* Al6 Co2 Ni1 Ru3 in Cmmm: r2SCAN meta-GGA mean atomic volume 12.4 Å3/atom
* Al1 In1 O3 in R32: MACE-MPA-0+D3(BJ) (machine-learned potential) elastic stiffness c44 84.21 GPa, ν (Hill average) 0.300, vL (polycrystal) 7.283 km s⁻¹, transverse wave speed cT in a polycrystalline solid 3.892 km s⁻¹, elastic Debye temperature θD 588.3 K
* brookite TiO2 in Pbca: DFT (PBEsol) mean atomic volume 10.7 Å3/atom [measured: volume 10.72 Å³/atom (diffraction)]
* C2 Si1 Zr1 in P-4m2: DFT (PBE) mean atomic volume 13.5 Å3/atom
* K1 La1 O6 Ti2 in Amm2, +2% isotropic strain within the (001) plane: PBEsol+U E_strain 10.45 meV/atom, average in-plane stress (tensile positive) 7.028 GPa
* TaNbO4 in P21/c, -1% biaxial strain in the (010) plane: r2SCAN meta-GGA first-shell O bond distance (max.) 2.094 Å, relative change in the (010) interplanar spacing 1.188 %
* Al2 Ga1 Lu1 O6 in R3: rSCAN (remark: doubtful: it includes the strain energy of another functional's geometry) formation enthalpy -3.07 eV per atom
* NiAs-type chromium antimonide in P63/mmc: optB88-vdW DOS near EF (about ±0.2 eV) 0.584 states/eV per atom, average electron speed at the Fermi level 4.503 10⁵ m/s, spin polarization around the Fermi energy 26.78 %, maximum site-projected spin moment 2.832 μ_B [measured: ordered moment 2.5 μB (for Cr, 5 K, neutron powder diffraction)]
* Au1 Ca2 Ga1 O4 in P4/mmm: MACE-MPA-0 (machine-learned potential) lowest optical phonon frequency at Γ (imaginary shown as negative) -141.4 1/cm
* I1 In1 Li1 P1 in R3m: PET-OMat-S (machine-learned potential) mean atomic volume 26.6 Å3/atom
* Ag1 O8 S2 Y1 in Amm2, P = 10 GPa: DFT-LDA length of lattice vector a 6.574 Å, unit cell dimension b 6.607 Å, cell length c 6.038 Å, volumetric mass density 4.925 g/cm^3, mean NN distance 1.583 Å, mean Ag-site bond distance (CN = 6) 2.312 Å
* C2 Hf1 Si1 in P3m1: HSE06@PBE theoretical direct band gap 1.574 eV
* Re1 Ta1 in Cmmm: MACE-MPA-0 (machine-learned potential) formation enthalpy -0.20 eV per atom
* O4 V1 W1 in Cmmm, uniaxial [100] strain of -2.4%: WC DOS near EF (about ±0.2 eV) 0.517 states/eV per atom, spin polarization around the Fermi energy 49.12 %, maximum site-projected spin moment 1.530 μ_B, E_strain 10.30 meV/atom, σ (uniaxial, tension positive) -12.73 GPa
* V2ZrSi2 in I4/mmm, on the lattice of Co2ZrSi2: DFT (PBEsol) DOS near EF (about ±0.2 eV) 0.369 states/eV per atom, direction-averaged Drude plasma frequency 2.970 eV, Drude ħω_p (ab-plane component) 2.994 eV, Drude plasma energy ħω_p along the c axis 2.921 eV, ⟨ρλ⟩ (orientational average) 22.29 10⁻¹⁶ Ω m², ρλ figure of merit for basal-plane transport 21.77 10⁻¹⁶ Ω m²
* cubic strontium chloride, +2% isotropic strain within the (001) plane: DFT (PBEsol) mean atomic volume 28.3 Å3/atom [measured: unstrained SrCl2 (Fm-3m): volume 28.30 Å³/atom (diffraction)]